Benchmark for α-Zn3(PO4)2

Volume: lab: 12.80 Å³/atom (diffraction) | calculated: r2SCAN meta-GGA 12.86 Å³/atom; GGA-PBEsol 13.06 Å³/atom; HSE06 hybrid DFT 13.36 Å³/atom
Density: lab: 3.83 g/cm³ (monoclinic) | calculated: r2SCAN meta-GGA 3.83 g/cm³; GGA-PBEsol 3.78 g/cm³; HSE06 hybrid DFT 3.69 g/cm³